Formula; Symmetry; Case; observed; Theory; Remark; Result
Pb5SnS5Te; P3m1; -; -; HSE06; -; calculated Eg 0.36 eV
B2PAs; P-4m2; -3.6% uniaxial strain along [100], other dimensions held; -; DSH; -; calculated direct band gap 1.558 eV
ordered Ba0.5Ca0.5BiO2I; Amm2; +3% biaxial strain in the (001) plane; -; HSEsol; -; calculated Eg 3.61 eV
ordered Ge0.5Si0.5O2; Cmmm; -; -; PBEsol; -; calculated direct band gap 3.040 eV
ordered Al1.5In0.5S3; Cm; +1% biaxial strain in the (001) plane; -; HSE06; -; calculated direct band gap 3.530 eV
AcZn2PN4; I-42m; +0.75% biaxial strain in the (100) plane; -; r²SCAN; -; "c-axis length 7.146 Å; volumetric mass density 7.338 g cm⁻³; ⟨dNN⟩ 1.888 Å; shortest Ac nearest-neighbour distance 2.580 Å; longest Ac–neighbour distance in the first coordination sphere 2.580 Å; lattice strain Δd/d0 of the (100) planes -0.686 %"
Ta4CoSi; I422; +0.8% uniaxial strain along [110]; -; SG4; -; "mean density of states in a window of roughly ±0.2 eV centred on EF 0.902 states/eV per atom; energy relative to the unstrained structure 0.971 meV per atom; uniaxial tensile stress (negative in compression) 2.446 GPa"
PbZn3Se2STe; Cm; -; -; PBEsol; -; "minimum optical phonon frequency ω_min at the Γ point (imaginary modes negative) 52.30 cm-1; average electronic part of the relative permittivity 9.434; direction-averaged n(0) 3.071"
cubic BAs; F-43m; -; volume = 13.63 Å³/atom (diffraction); PET-MAD-S 1.6 (machine-learned potential); -; mean atomic volume 13.7 Å3/atom
PdCoO2 delafossite; -; at 5 GPa; -; SevenNet-l3i5 (machine-learned potential); -; mean atomic volume 11.1 Å3/atom
ZnPbP2; I-42d; -; -; PBEsol; -; "isotropic shear modulus μ (Hill approximation) 33.77 GPa; Young's modulus E in the Hill approximation 86.24 GPa; elastic constant C11 92.85 GPa; elastic constant C12 50.19 GPa; elastic constant C13 49.43 GPa; elastic constant C33 96.03 GPa"
FeCo4Ga3; P4/mmm; -; -; r²SCAN; -; formation energy from the elements -0.21 eV/atom
SiSSe; C2/m; -4.5% biaxial strain in the (001) plane; -; HSE06+D3; -; calculated Eg 3.28 eV
cubic CdTe; -; -; electronic permittivity = 7.13, thermal conductivity = 6.2 W/(m K), refractive index = 2.6 (at 10000 nm); r²SCAN; doubtful; "average electronic part of the relative permittivity 7.527; κl,avg (300 K) 6.309 W/m-K; orientation-averaged phonon thermal conductivity at 300 K for isotopically pure material 6.444 W/m-K; direction-averaged n(0) 2.744"
LaAlSeS; Pm; -0.8% biaxial strain in the (001) plane; -; r²SCAN; -; "energy relative to the unstrained structure 1.158 meV per atom; average of the two in-plane principal stresses (tension taken as positive) -0.991 GPa"
Be4Se3S; Amm2; -; -; TM; -; mean atomic volume 16.9 Å3/atom
TaVGa2; Amm2; +0.8% biaxial strain in the (001) plane; -; HSE06; -; mean atomic volume 15.5 Å3/atom
Cu2ZnCdV2O8; C2/m; -; -; r²SCAN; -; "minimum optical phonon frequency ω_min at the Γ point (imaginary modes negative) 41.18 cm-1; average electronic part of the relative permittivity 6.115; direction-averaged n(0) 2.473"
Mn2OsAl3; P4/mmm; -; -; r²SCAN; doubtful; formation energy from the elements -0.37 eV/atom
ordered W0.5Mo0.5S1.75Se0.25; P3m1; -; -; rVV10; -; minimum optical phonon frequency ω_min at the Γ point (imaginary modes negative) 16.71 cm-1
Pb3S2Br2; C2/m; -; -; mBEEF; -; hole effective mass (harmonic mean over directions) 0.433 m0
AgCu2GaO4; I-42m; -; -; r²SCAN; -; "volumetric mass density 6.618 g cm⁻³; ⟨dNN⟩ 1.956 Å; lattice constant a 5.172 Å; c-axis length 6.915 Å; average distance from the Cu site to its 4 nearest neighbors 1.959 Å"
Ti2N2O; I4/mmm; on the lattice of Zr2N2O; -; PBEsol+U; -; calculated direct band gap 1.510 eV
AgPt2Zn; I-4m2; -; -; rev-vdW-DF2; -; formation energy from the elements -0.16 eV/atom